Simulation summary

When Nd4Ti7O20 in P2/c, no. 13 is calculated with DFT (r2SCAN) (remark: 4f moments left out), the net magnetization is 0.00 μB/atom. When gamma-CuI in F-43m, no. 216 is calculated with r²SCAN+rVV10, the mean atomic volume is 26.7 A^3/atom. As measured, it has a volume of 29.08 Å³/atom (diffraction). When La2MoO6 in I-42m, no. 121 is calculated with hybrid DFT (HSE06), the theoretical E_g^dir is 5.14 eV. As measured, it has a band gap of 3.65 eV (powder, absorption edge from reflection spectrum). When YPaPt4 in P4/mmm, no. 123 is calculated with DFT (r2SCAN), the formation energy from the elements is -1.19 eV/atom. When Li2MnZr2Br12 in P-31m, no. 162 is calculated with a learned potential, at 300 K with vibrations, on a structure that the potential relaxed and DFT didn't, the mean atomic volume at room temperature from a machine-learned force field with lattice vibrations is 28.80 A^3/atom. When Ba7CaTi8O24 in R3m, no. 160 is calculated with r²SCAN+rVV10, the net magnetization is 0.00 μB/atom. We ran DFT (r2SCAN) on CsCu4S3 in P4/mmm, no. 123 and found that its net magnetization is 0.00 μB/atom. We ran DFT (r2SCAN) on NaAl2Si2 in P-3m1, no. 164 and found that its theoretical density is 2.07 g/cm³, its energy relative to competing phases is 108 meV/atom, its crystal binding energy relative to isolated atoms is 3.51 eV/atom and its total DOS at the Fermi energy is 0.37 per eV per atom. We ran r²SCAN+D4 on ThPI in Pmmn, no. 59 and found that its hole effective mass in the lightest direction is 0.24 m₀, its maximum eigenvalue of the hole effective-mass tensor is 23.32 m₀, its vertical energy spacing from the valence band edge to the next band below is 0.81 eV and its average in-plane m_h* is 0.33 m₀. When Ga(NH3)H3 in Pmn21, no. 31 is calculated with HSE06+D3, the net magnetization is 0.00 μB/atom. When AcCu2Al2 in I4/mmm, no. 139 is calculated with r²SCAN, for the best-conducting or the mean polarisation, the lowest plasmon energy for the most conductive or the average polarisation is 12.67 eV. We ran DFT (r2SCAN) on CsBiO2 in P4mm, no. 99 and found that its formation energy from the elements is -1.21 eV/atom.